DFT results

Si3Ge7 (R3m) by r²SCAN → calculated electronic band gap 0.6 eV
LiO (C2/m), -1.2% uniaxial strain along [010] by SCAN → atomic volume 9 Å³/atom; vs experimental value: unstrained LiO (P63/mmc): volume = 8.47 Å³/atom (diffraction)